Simulation summary

r2SCAN+SOC predicts that La3Pt3InGaSn (space group Pm, monoclinic) (-3% (100) biaxial strain) has a density of states within about 0.2 eV of the Fermi level of 0.538 states/eV per atom.
r2SCAN meta-GGA predicts that Hf2N2O (space group C2/m, monoclinic) (+2% (001) biaxial strain) has a lattice constant a of 13.86 Å, a lattice constant b of 3.304 Å, a lattice constant c of 8.033 Å, a density of 11.06 g/cm³, a mean distance to the nearest neighbour of 2.119 Å and a shortest distance from Hf to its first shell of neighbours of 2.055 Å.
r2SCAN meta-GGA predicts that Li2HgGeS3Se (space group P1, triclinic) (ordered, space group P1, 50% unlike pairs) has an electron effective mass of 0.22 m_e.
r2SCAN meta-GGA gives AmBr2 (space group P21/c, monoclinic) an electron effective mass of 0.29 m_e.
GGA-PBEsol gives Cr2BiTe6 (space group P-31m, trigonal) (spin-paired calculation) a density of states within about 0.4 eV of the Fermi level of 1.177 states/eV per atom and an energy relative to the ferromagnetic start of 714.8 meV per Cr atom.
r2SCAN meta-GGA predicts that Mn2Co2Al7 (space group C2/m, monoclinic) (-1% (001) biaxial strain) has a density of states within about 0.4 eV of the Fermi level of 0.375 states/eV per atom, a spin polarisation near the Fermi level of -19.25 %, a largest spin moment on one atom of 2.594 μB, an energy relative to the unstrained cell of 2.473 meV/atom and a mean in-plane stress, positive in tension of -2.866 GPa.
SevenNet-0+D3(BJ) (machine-learned potential) predicts that Ag2MnTeO6 (space group R3, rhombohedral) has a volume of 13.0 Å³/atom.
LDA (VWN) gives Nb2Mn (space group I4/mmm, tetragonal) a density of states within about 0.2 eV of the Fermi level of 0.567 states/eV per atom and a mean Fermi velocity of 5.407 10⁵ m/s.
HSE06 hybrid DFT gives CaCrF6 (space group R-3, rhombohedral) (remark: doubtful: it relaxed to a cell whose proportions differ from the given one's by over 8%) a volume of 16.4 Å³/atom. As measured, it has a volume of 14.54 Å³/atom (diffraction).
GGA-PBEsol predicts that In2S3 (space group P21/m, monoclinic) has an elastic Debye temperature of 212.0 K.
GFN1-xTB (tight binding) predicts that In5GaP5As (space group P3m1, trigonal) has a shear modulus (Hill average) of 24.84 GPa, a Young's modulus (Hill average) of 66.22 GPa, an elastic constant C11 of 102.3 GPa, an elastic constant C12 of 47.64 GPa, an elastic constant C13 of 44.89 GPa and an elastic constant C33 of 116.4 GPa.
DFT-LDA predicts that Ge2SnS3 (space group P-3m1, trigonal) has a shear modulus (Hill average) of 47.64 GPa, a Young's modulus (Hill average) of 116.9 GPa, an elastic constant C11 of 129.5 GPa, an elastic constant C12 of 27.94 GPa, an elastic constant C13 of 53.29 GPa and an elastic constant C33 of 113.9 GPa.
optPBE-vdW predicts that Co4Rh (space group I4/m, tetragonal) has a density of states within about 0.2 eV of the Fermi level of 1.272 states/eV per atom, a spin polarisation near the Fermi level of -66.98 % and a largest spin moment on one atom of 1.739 μB.
r2SCAN meta-GGA gives ordered Sn0.75Si0.25 (space group I-42d, tetragonal) a volume of 24.7 Å³/atom.
GGA-PBEsol predicts that WFe3Ni4 (space group I4/mmm, tetragonal) has a lattice constant a of 3.493 Å, a lattice constant c of 14.58 Å, a density of 10.94 g/cm³, a mean distance to the nearest neighbour of 2.470 Å, a shortest distance from W to its first shell of neighbours of 2.470 Å and a longest distance from W to its first shell of neighbours of 2.550 Å.
GAM predicts that Nb4VRu5 (space group P4/mmm, tetragonal) has a volume of 15.5 Å³/atom.
r2SCAN meta-GGA gives Sc3AlN4 (space group C2/m) an energy relative to the P21/m order of 13.18 meV/atom.
r2SCAN meta-GGA predicts that Hg2Zn2S3Te (space group R3m) (+0.5% biaxial strain in the (11-20) plane) has a volume of 24.8 Å³/atom.
r2SCAN+rVV10 gives Ca6W2N6O (space group R-3) an onset of strong absorption (10 per μm) of 1.972 eV, a reflectance at 589 nm of 25.01 %, a refractive index at 589 nm of 2.849, an extinction coefficient at 589 nm of 0.618, a refractive index at 193 nm of 1.796 and an extinction coefficient at 193 nm of 1.435.
PET-OMAD-S (machine-learned potential) gives LuWO4 (space group Cmmm, orthorhombic) (remark: doubtful: it relaxed to a cell whose proportions differ from the given one's by over 8%) a volume of 12.6 Å³/atom.
EAM (force field) predicts that Pt3AgCu4 (space group Pmm2, orthorhombic) (ε_[010] = -2%, uniaxial) has a volume of 13.2 Å³/atom.
HSE06 hybrid DFT predicts that Pb2ZnWO6 (space group I4/m) has a calculated smallest direct gap of 3.647 eV and a median energy of the optical transitions of 6.778 eV.
HSE06 hybrid DFT predicts that LaPdIn (space group P-6m2, hexagonal) has a calculated band gap of 0.00 eV.
r2SCAN meta-GGA predicts that CaPtSn (space group P213) (on the lattice of SrPtSn) has a density of states within about 0.4 eV of the Fermi level of 0.461 states/eV per atom.
HSE06 hybrid DFT gives YScCTe (space group P63mc, hexagonal) (lattice parameters set to YScCSe values) a density of states within about 0.2 eV of the Fermi level of 0.097 states/eV per atom.
HSE06 hybrid DFT gives Cs3AgH4 (space group Imm2, orthorhombic) (remark: doubtful) an electron effective mass of 0.81 m_e.
vdW-DF-C09 gives CsSnSb (space group P63mc, hexagonal) an electron effective mass of 0.39 m_e.
r2SCAN meta-GGA predicts that Ni2AgS4 (space group P2/m, monoclinic) has a volume of 17.1 Å³/atom.
PET-OMat-S (machine-learned potential) gives SrPtSn2Ge (space group I4mm) a bulk modulus of 58 GPa.
PET-MAD-S 1.6+D3(BJ) (machine-learned potential) gives C8H7NO2 (space group P21, monoclinic) (external pressure of 1 GPa) a volume of 8.7 Å³/atom. When C8H7NO2 (P21) at ambient pressure is measured, the volume is 9.86 Å³/atom (110 K, diffraction).
r2SCAN meta-GGA predicts that In6AlGaAs8 (space group Amm2, orthorhombic) has a volume of 26.9 Å³/atom.
PET-OMAD-S (machine-learned potential) gives SrRh6Sn3Bi (space group P-6m2, hexagonal) a shear modulus (Hill average) of 49.04 GPa, a Young's modulus (Hill average) of 132.0 GPa, an elastic constant C11 of 202.8 GPa, an elastic constant C12 of 120.7 GPa, an elastic constant C13 of 110.5 GPa and an elastic constant C33 of 196.2 GPa.